DFT results

| Crystal | Space group | Method | Remark | Largest atomic spin magnetic moment [Bohr magnetons] | measured |
|---|---|---|---|---|---|
| rhombohedral InFeB2O6 | R-3, rhombohedral | r²SCAN | not the ground state | 4.134 | - |
| rhombohedral bismuth chromium fluoride BiCrF6 | R-3, rhombohedral | HSE | doubtful: it relaxed to a cell whose proportions differ from the given one's by over 8% | 2.588 | - |
| gamma′-Co4N | - | HSEsol | doubtful: the cells may be in different spin or electronic states, so their differences needn't come from the stated change | 1.909 | Co4N (Pm-3m): ordered moment 1.75 μB (film, for Co, 17 K, polarised neutron reflectivity at 0.5 T) |
| CoV2O6 | C2/m | optB86b-vdW | - | 2.413 | ordered moment 4.77 μB (for Co, including a large orbital part, at 4 K, by neutron diffraction, on a powder) |